Simulation summary

Mo10Ge3Si3 [No. 42] (-1.2% uniaxial strain along [100]) was studied in PBE, where its average DOS within approximately ±0.4 eV of the Fermi level equals 0.633 states/eV per atom, its E_strained − E_unstrained equals 2.056 meV atom⁻¹ and its uniaxial stress (tension positive) equals -3.688 GPa.
CoNi3Si8 [No. 166] (+2% uniaxial strain along [100]) was studied in PBE, where its average DOS within approximately ±0.4 eV of the Fermi level equals 0.209 states/eV per atom.
half-Heusler MnPdSb [No. 216] (spins alternating (111) planes) was studied in SCAN, where its average DOS within approximately ±0.4 eV of the Fermi level equals 0.455 states/eV per atom and its largest local spin magnetic moment μ_spin equals 4.239 Bohr magnetons. When MnPdSb (F-43m) is measured, the ordered moment is 3.95 μB (for Mn, XMCD sum rules).
Within PBE+D3(BJ), Ge5S8Se2 [P-3m1] is found to have an average DOS within approximately ±0.4 eV of the Fermi level of 0.135 states/eV per atom.
VHfTaC3 [No. 164] (+0.8% uniaxial strain along [0001]) was studied in PBE, where its average DOS within approximately ±0.4 eV of the Fermi level equals 0.350 states/eV per atom, its E_strained − E_unstrained equals 0.861 meV atom⁻¹ and its uniaxial stress (tension positive) equals 3.452 GPa.
Within LDA, AlBP2 [No. 12] (+1% uniaxial strain along [010]) is found to have an average DOS within approximately ±0.4 eV of the Fermi level of 0.085 states/eV per atom.
Ruddlesden–Popper Sr4V3O10 (+0.5% biaxial strain in the (001) plane) was studied in PBE, where its average DOS within approximately ±0.4 eV of the Fermi level equals 0.336 states/eV per atom, its degree of spin polarisation around EF equals 23.42 %, its largest local spin magnetic moment μ_spin equals 0.417 Bohr magnetons, its E_strained − E_unstrained equals 0.529 meV atom⁻¹ and its mean in-plane stress σ∥ (positive = tensile) equals 1.219 GPa.
Within LDA, Mo3ReS7Te [No. 8] is found to have an average DOS within approximately ±0.4 eV of the Fermi level of 0.231 states/eV per atom.
Co3S4 [No. 227] (+1.5% uniaxial strain along [001], other dimensions held) was studied in PBEsol, where its average DOS within approximately ±0.4 eV of the Fermi level equals 0.615 states/eV per atom, its E_strained − E_unstrained equals 2.040 meV atom⁻¹ and its uniaxial stress (tension positive) equals 3.448 GPa.
Within SCAN, Si5C7 [No. 38] is found to have an average DOS within approximately ±0.4 eV of the Fermi level of 0.210 states/eV per atom.
Within PBEsol, FeNiO2 [C2/m] (remark: doubtful) is found to have an average DOS within approximately ±0.4 eV of the Fermi level of 0.736 states/eV per atom.
Within PBE, ZrTi3V2N6 [No. 25] (+1.6% biaxial strain in the (001) plane, other dimensions held) is found to have an average DOS within approximately ±0.4 eV of the Fermi level of 0.606 states/eV per atom.